How well do first-principles methods describe C18H12Br2O2 (P21)?

### Volume
| source | value | notes |
|---|---|---|
| r2SCAN+rVV10 | 10.52 Å³/atom | calculated |
| measured | 10.96 Å³/atom | 120 K, diffraction |